First-principles data

LaZn4 [Cmcm] by MACE-MPA-0 (machine-learned potential) -> mean atomic volume 20.0 Å^3/atom [experimental value: volume 20.01 Å³/atom (296 K, diffraction)]
Zr₂TaSeS₄Te [Cm, No. 8] by r2SCAN+D3(BJ) -> mean atomic volume 23.6 Å^3/atom
Nb3Ga2C [P4132] by DFT-PBEsol -> mean atomic volume 14.4 Å^3/atom
LaCoSb2 [P4/nmm] by MACE-MPA-0 (machine-learned potential) -> mean atomic volume 24.7 Å^3/atom
FeSnPb [Ima2, No. 46] by SevenNet-l3i5 (machine-learned potential) -> mean atomic volume 21.0 Å^3/atom
SrIr₂Si₂ [I4/mmm, No. 139] by PET-OMat-S (machine-learned potential) -> mean atomic volume 18.1 Å^3/atom
SrCaAg [P1̄, No. 2] by DFT (r2SCAN) -> mean atomic volume 35.6 Å^3/atom
ScSbSe₂S [Pm, No. 6] by r2SCAN+D3(BJ) -> mean atomic volume 25.2 Å^3/atom
Sc6AsS5 [C2/m] by PET-MAD-S 1.6 (machine-learned potential) -> mean atomic volume 18.2 Å^3/atom
InGa₂As₂Sb [Cm, No. 8] by DFT (r2SCAN) -> mean atomic volume 26.5 Å^3/atom
Cu₂Cd₃HgGa₂Se₈ [C2, No. 5] by DFT-PBEsol -> mean atomic volume 24.8 Å^3/atom
ScTiPd₃Au₄ [Cm, No. 8] by DFT-PBEsol -> mean atomic volume 16.0 Å^3/atom
Ta₂VFe [Fm3̄m, No. 225] by DFT (r2SCAN) -> mean atomic volume 14.6 Å^3/atom
CoNiCu₄ [R3̄m, No. 166] by SevenNet-l3i5 (machine-learned potential) -> mean atomic volume 13.5 Å^3/atom
Ga₅N₂P₂Sb [R3m, No. 160] by PET-MAD-S 1.6 (machine-learned potential) -> mean atomic volume 17.9 Å^3/atom
CdBr₂ [R3̄m, No. 166] by r2SCAN+rVV10 -> mean atomic volume 28.7 Å^3/atom